We ran vdW-DF-cx on cubic rubidium borohydride [F-43m, cubic] and found that its lattice parameter along the a axis is 6.921 Å.

We ran r2SCAN+rVV10 on scheelite-type BaWO4 [I41/a] and found that its lattice parameter along the a axis is 5.613 Å and its unit cell dimension c is 12.580 Å. In the lab, it shows a = 5.64, c = 12.689 Å (tetragonal).

We ran r2SCAN0 on anglesite (lead(II) sulfate) and found that its lattice parameter along the a axis is 8.438 Å, its lattice parameter b is 5.405 Å and its unit cell dimension c is 6.964 Å. Measurements on it find a = 8.48 Å (synchrotron powder XRD, on the paper's own axes).

We ran DFT-PBEsol on half-Heusler GdPdBi and found that its lattice parameter along the a axis is 6.664 Å. As measured, GdPdBi (F-43m) has a = 6.691 Å (300 K, powder X-ray diffraction).

When orthorhombic lanthanum indate is calculated with PBE0, the lattice parameter along the a axis is 5.940 Å, the lattice parameter b is 8.239 Å and the unit cell dimension c is 5.717 Å. When LaInO3 (Pnma) is measured, a = 5.94, b = 8.216, c = 5.723 Å (295 K, diffraction, on the paper's own axes).

We ran DFT-PBEsol on rock-salt BaS [Fm-3m] and found that its lattice parameter along the a axis is 6.332 Å. Experiment gives it a = 6.384 Å.

When tetragonal thorium oxytelluride [P4/nmm, tetragonal] is calculated with rVV10, the lattice parameter along the a axis is 4.173 Å and the unit cell dimension c is 7.803 Å. Measurements on it find a = 4.12, c = 7.56 Å (PbFCl type, X-ray diffraction).

When MgCu2 [Fd-3m] is calculated with rev-vdW-DF2, the lattice parameter along the a axis is 7.011 Å. In experiments on it, a = 7.05 Å (cubic Laves, MgCu2 type).

We ran MS2 on monoclinic Ag2In2GeSe6 [Cc, monoclinic] and found that its lattice parameter along the a axis is 12.808 Å, its lattice parameter b is 7.552 Å, its unit cell dimension c is 12.727 Å and its lattice angle β is 109.64 deg. As measured, it has a = 12.692, b = 7.492, c = 12.644 Å (on the paper's own axes).

We ran PBE+D3 on alpha-niobium dioxide and found that its lattice parameter along the a axis is 13.700 Å and its unit cell dimension c is 6.018 Å. In the lab, it shows a = 4.837 Å (tetragonal, subcell; superstructure a is 2√2 times larger, X-ray and electron diffraction).

When hP12-WB2 [P63/mmc] is calculated with rVV10, the lattice parameter along the a axis is 3.025 Å and the unit cell dimension c is 14.160 Å. Experiment gives it a = 2.985, c = 13.878 Å (W2B5 type, arc-melted, X-ray powder diffraction).

We ran BEEF-vdW on stephanite (Ag5SbS4) and found that its lattice parameter along the a axis is 7.907 Å, its lattice parameter b is 12.652 Å and its unit cell dimension c is 9.169 Å. Experimentally, Ag5SbS4 (Cmc21) has a = 7.873, b = 12.467, c = 8.583 Å (diffraction, on the paper's own axes).

When half-Heusler ZrCoSb is calculated with LAK, the lattice parameter along the a axis is 6.155 Å. When it is measured, a = 6.068 Å (MgAgAs type (half-Heusler)).

We ran DFT-r2SCAN on Ti2AlC MAX phase [P63/mmc] and found that its lattice parameter along the a axis is 3.055 Å and its unit cell dimension c is 13.717 Å. When it is measured, a = 3.04 Å (Cr2AlC type).

We ran PBE+D3 on orthorhombic Sr2SnS3F2 [Pnma, orthorhombic] and found that its lattice parameter along the a axis is 5.922 Å, its lattice parameter b is 18.948 Å and its unit cell dimension c is 5.906 Å. In the lab, it shows a = 5.936, b = 18.842, c = 5.949 Å (diffraction, on the paper's own axes).

When tetragonal terbium tetraboride [P4/mbm, tetragonal] is calculated with DFT-PBEsol, the lattice parameter along the a axis is 7.073 Å and the unit cell dimension c is 3.998 Å. When TbB4 (P4/mbm) is measured, a = 7.122, c = 4.032 Å (UB4 type).